Zn4SbPN6 (Cm, No. 8) / MACE-MPA-0 (machine-learned potential) / shear modulus (Hill average) 66.49 GPa / Young's modulus (Hill average) 172.3 GPa / Poisson's ratio (Hill average) 0.295 / longitudinal speed of sound in a polycrystal 6.352 km/s / transverse speed of sound in a polycrystal 3.422 km/s / elastic Debye temperature 494.8 K
PtAs2 (Pa-3, No. 205) / r2SCAN meta-GGA / volume 18 Å³ per atom [experiment: volume 17.70 Å³/atom (diffraction)]
ordered Cd0.25Zn0.75Se0.5Te0.5 (P3m1, No. 156) / DFT (PBEsol) / bulk modulus 52 GPa
zinc blende AlN, -3% [110] uniaxial strain / DFT-LDA / lowest optical phonon at the zone centre (negative if imaginary) 668.5 cm⁻¹ / mean electronic relative permittivity 4.529 / long-wavelength refractive index (mean over directions) 2.128 [experiment: unstrained AlN (P63mc): refractive index 2.15 (infrared); unstrained AlN (zinc blende, F-43m): electronic permittivity 4.2]
CaPb2SnTe4 (P4/mmm, No. 123), fixed SrPb2SnTe4 cell / GW (G₀W₀@r²SCAN) / calculated band gap 0.9 eV
GaAl5P3As3 (Pmm2, No. 25) / HSE06 hybrid DFT / calculated band gap 1.8 eV
ZnAl2Se4 (P-42m), +0.75% uniaxial strain along [110] / DFT (PBEsol) / lowest optical phonon at the zone centre (negative if imaginary) 77.70 cm⁻¹ / mean electronic relative permittivity 6.650 / long-wavelength refractive index (mean over directions) 2.579
CsNa2SbSeS3 (Cm) / SOGGA11 (remark: doubtful) / hole mass (harmonic mean over directions) 2.593 m_e